* delafossite CuFeO2 (R-3m), temperature: 300, mass of: Cu, mass: 12.0: Boltzmann equation in r2SCAN+U, with Cu's mass set to 12 (remark: without scattering by spins) lattice thermal conductivity along the b axis at 300 K (BTE, r2SCAN+U) with the atomic mass of one element modified 22.19 W/m·K, lattice thermal conductivity along the c axis at 300 K (BTE, r2SCAN+U, one element's mass altered) 24.42 W/m·K
* cubic Sc₂Pd (Fd3̄m, cubic): r²SCAN modulus of rigidity (G) 33 GPa, Young modulus 89 GPa
* tetragonal In₄SbSe₃ (I4/mmm, tetragonal), (101)-oriented surface: r2SCAN+rVV10 surface energy γ 0.51 J/m²
* monoclinic Mg₃SeS₂ (Cc, monoclinic): HSE06 theoretical smallest direct band-gap energy Eg,dir 4.08 eV
* monoclinic Zn₂Pd₃O₈ (C2/m, monoclinic), temperature: 300, mass of: Pd, mass: 300.0: Boltzmann equation in r2SCAN+U, with Pd's mass set to 300 fraction of κL due to wave-like tunneling at 300 K from the r2SCAN+U Boltzmann transport equation with one element's atomic mass altered 1.61 %, four-phonon scattering fraction for heat-carrying phonons at 300 K (BTE, r2SCAN+U, one element's mass changed) 6.9 %, phonon mean free path at 50% cumulative lattice thermal conductivity at 300 K (BTE, r2SCAN+U, one element's mass changed) 93.2 nm, a-axis phonon thermal conductivity κph at T = 300 K (Boltzmann transport, r2SCAN with Hubbard U, one element's mass artificially changed) 6.88 W/m·K, lattice thermal conductivity along the b axis at 300 K (BTE, r2SCAN+U) with the atomic mass of one element modified 17.25 W/m·K, lattice thermal conductivity along the c axis at 300 K (BTE, r2SCAN+U, one element's mass altered) 20.47 W/m·K
* Be2SnGeAs4 (I-4): r²SCAN theoretical Eg 0.94 eV
* orthorhombic VNiP (Pnma, orthorhombic): r²SCAN maximum on-site magnetic moment 1.29 Bohr magnetons, saturation magnetization 0.00 T, abs((N_↑ − N_↓)/(N_↑ + N_↓)) at EF 0.00 %, energy by which FM order is favored over the best competing order -41 meV per magnetic atom
* orthorhombic Zr₂Co₂Pb (Cmmm, orthorhombic): r²SCAN degree of current spin polarization (negative when minority-spin dominated) 0.00 %, lowest intraband plasma frequency over all polarization directions 2.06 eV, maximum plasma frequency over all directions 4.12 eV, ρ × λ 17.3 10⁻¹⁶ Ω m², resistivity times electron mean free path along the axis where the product is smallest 10.9 10⁻¹⁶ Ω m², highest ρλ among the transport axes 35.7 10⁻¹⁶ Ω m²
* monoclinic Cu₂CdGeTeS₃ (Cm, monoclinic): r2SCAN+rVV10 lattice thermal conductivity along the a axis at 300 K from the Boltzmann transport equation with r2SCAN 3.93 W/m·K, lattice thermal cond. κ_latt ∥ b (T = 300 K, r2SCAN, Boltzmann eq.) 3.67 W/m·K, lattice thermal conductivity along the c axis at 300 K (BTE, r2SCAN) 3.44 W/m·K, thermal-conductivity-weighted median phonon mean free path at 300 K from r2SCAN BTE calculations 129.2 nm, direction-averaged phonon thermal conductivity of the isotopically pure crystal at 300 K from the Boltzmann transport equation with r2SCAN 3.63 W/m·K, 4ph scattering rate Γ_4ph normalised by the total rate for heat-carrying modes at 300 K (BTE with r2SCAN force constants) 16.0 %
* trigonal GeO₂ (P3̄1m, trigonal): r2SCAN+U a-axis lattice thermal conductivity κ_lat at 300 K (r2SCAN+U, phonon BTE) 20.79 W/m·K, lattice thermal conductivity along the b axis at 300 K (BTE, r2SCAN+U) 20.79 W/m·K, c-axis lattice thermal conductivity at 300 K from the Boltzmann transport equation with r2SCAN+U 24.38 W/m·K, maximum directional κL at 300 K from the r2SCAN+U phonon Boltzmann transport equation 24.38 W/m·K, Λ50 (r2SCAN+U phonon BTE, 300 K) 59.5 nm, average lattice thermal conductivity of the isotopically pure crystal at 300 K (BTE, r2SCAN+U) 22.75 W/m·K [lab value: GeO2 (P42/mnm): thermal conductivity = 52.9 W/(m K) (film, 1100 nm, along c, 300 K, time-domain thermoreflectance)]
* tetragonal InSe (I4/mmm, tetragonal): r2SCAN+rVV10 bandwidth of hyperbolic dispersion 0.00 eV, chroma C* 5, L* value 76, CIELAB a* -4, b* 2, flat-surface solar absorptance 57 %
* cubic Ba₆Sr₂Ni (Fm3̄m, cubic): Meep, on r2SCAN wire-grid polarisation extinction ratio for 193 nm light -6.8 dB, optical transmission through the wire-grid polarizer (WGP) at 193 nm 6 %
* orthorhombic CaPdIn (Pnma, orthorhombic): r2SCAN+rVV10, for the best-conducting or the mean polarisation (remark: above a zero of ε1 at 6.33 eV that is too damped to count) lowest plasmon energy (best-conducting or mean polarization) 10.91 eV
* Ir2S3 (Pbcn): a photodiode's simulation (drift-diffusion, with HSE06's gap and carriers and r2SCAN+rVV10's spectrum) (remark: for evenly absorbed light, since the calculation absorbs none) photodiode cut-off frequency 38.57 GHz, J_sat 26706.3 A/cm²
* CdMnSnO4 (Imma): Boltzmann equation in r2SCAN+U (remark: without scattering by electrons or spins) r2SCAN+U Boltzmann-transport phonon thermal conductivity anisotropy factor (highest/lowest direction) at T = 300 K 1.37, smallest principal value of the lattice thermal conductivity tensor at 300 K from the Boltzmann transport equation with r²SCAN+U 8.17 W/m·K, r2SCAN+U direction-averaged lattice thermal conductivity κL at 300 K 9.30 W/m·K
* rhombohedral Fe₄Zn (R3̄m, rhombohedral), (0001)-oriented surface: r²SCAN workfunction 4.38 eV
* Cs2Te3 (Cmc21): strained cells' levels (r2SCAN, without spin-orbit coupling) conduction-band deformation potential 1.1 eV
* cubic Hg₃BeTe₄ (P4̄3m, cubic), (100)-oriented surface: r2SCAN+rVV10 surface energy γ 0.27 J/m²
* triclinic Pd₄Cu₅Al (P1̄, triclinic), (021̄)-oriented surface: r²SCAN workfunction 4.84 eV
* trigonal SrFeIrO₆ (P312, trigonal): r²SCAN formation energy -1.58 eV per atom
* monoclinic BaSrLuBiO₆ (P2₁, monoclinic): HSE06 formation energy -2.45 eV per atom
* tetragonal MgHg₂CdS₄ (I4̄2m, tetragonal): r2SCAN+rVV10 formation energy -0.70 eV per atom
* CrB-type ZrAl (Cmcm): r2SCAN+rVV10 intermediate principal plasma energy normalized to the largest 0.58, flat-surface solar absorptance 48 %, visible light transmittance of a film 10 nm thick 30 %, plasmonic figure of merit −ε′/ε″ at 1550 nm 0.41, reflectance (1550 nm) 67 %, variation of reflectance R with polarisation at 1550 nm 26 points
* tetragonal BaAu₄Ga₄ (I4/m, tetragonal): r²SCAN modulus of rigidity (G) 25 GPa, Young modulus 68 GPa